Computed values

rock-salt CaO (Fm-3m) / HSEsol / zone-centre transverse optical phonon frequency: 291 1/cm; vs measured: zone-centre TO phonon 286 cm⁻¹ (cubic, infrared reflectance)
Zn2P2S6 (C2/m) / hybrid DFT (HSE06) / mean atomic volume: 23 Å³/atom
corundum-type Ta<sub>2</sub>Mg<sub>4</sub>O<sub>9</sub> (P-3c1) / RPBE (remark: of the electrons alone, at long wavelengths) / refr. index: 1.94 / double refraction: 0.0164
Mo<sub>3</sub>Sb<sub>7</sub> (molybdenum antimonide) (Im-3m) / r2SCAN+D3 / m<sub>spin</sub>(Mo): 0.00 μ_B
In<sub>3</sub>Gd (Pm-3m) / optB86b-vdW / formation energy per atom: -0.5 eV per atom
rhodochrosite (MnCO3) (R-3c) / vdW-DF3-opt2 / unit cell dimension a: 4.770 Å / unit-cell parameter c: 15.417 Å; vs measured: a = 4.74, c = 15.54 Å (rhodochrosite)
pyrite-type manganese diselenide / LAK / formation energy per atom: -0.6 eV per atom; vs measured: formation enthalpy -180.5 kJ/mol (single crystal, 298.15 K, recalculated from 630-760 K with estimated heat capacity, emf)
cotunnite-type PbBr2 (Pnma) / r2SCAN0 / calculated band gap: 5.0 eV; vs measured: band gap 4.1 eV (8 K, two-photon excitation spectroscopy)
MnPb<sub>2</sub>O<sub>4</sub> (P-42<sub>1</sub>c) / r2SCANh / formation energy per atom: -1.6 eV per atom
CsMnBr<sub>3</sub> (cesium manganese bromide) (P6<sub>3</sub>/mmc) / HSEsol / m<sub>spin</sub>(Mn): 4.51 μ_B; vs measured: ordered moment 3.3 μB (for Mn, neutron diffraction)
KSbSe<sub>2</sub> (P-1), after r2SCAN+rVV10 structural relaxation / TASK / calculated band gap: 2.3 eV
Cs (Fm-3m) / r2SCAN+rVV10 / unit cell dimension a: 7.795 Å